DFT results

When GaBAsSb [R3m] is calculated with PBE+D3, the formation energy is 0.1 eV atom⁻¹. As measured, MoB2 (hexagonal, P6/mmm) has a formation enthalpy of -96.2 kJ/mol (298 K). We ran DFT-PBE on molybdenum diboride (MoB2) [No. 194] and found that its formation energy is -0.4 eV atom⁻¹. We ran WC on ScIn2AlO6 [No. 146] and found that its formation energy is -2.6 eV atom⁻¹. When SnGeO2 [P4mm] is calculated with r²SCAN+rVV10, the formation energy is -1.3 eV atom⁻¹. When ordered Hf0.75Ti0.25N [No. 44] is calculated with DFT (LDA), the formation energy is -2.1 eV atom⁻¹. We ran MACE-MPA-0 (machine-learned potential) on Ca3GaN3 [No. 123] and found that its formation energy is -0.7 eV atom⁻¹. Measurements on PdSi (Pnma) find a formation enthalpy of -54 kJ/mol, or -0.28 eV/atom. When palladium monosilicide (PdSi) [No. 140] is calculated with DFT-PBEsol, the formation energy is -0.4 eV atom⁻¹. When Sc3C2F [No. 164] (P3m1 ordering, 17% unlike pairs) is calculated with DFT-r2SCAN, the formation energy is -1.2 eV atom⁻¹. We ran DFT-PBEsol on ordered AlP0.25As0.5Sb0.25 [No. 25] and found that its formation energy is -0.4 eV atom⁻¹. Experimentally, Li7Sn2 (Cmmm) has a formation enthalpy of -366.3 kJ/mol (powder, 298 K). We ran AM05 on Li7Sn2 [No. 65] and found that its formation energy is -0.4 eV atom⁻¹. When Ti4TaNb2Al9 [No. 47] is calculated with PET-OMat-S (machine-learned potential), the formation energy is -0.3 eV atom⁻¹. When Ti2CSi [No. 25] is calculated with MACE-MPA-0 (machine-learned potential), the formation energy is -0.3 eV atom⁻¹.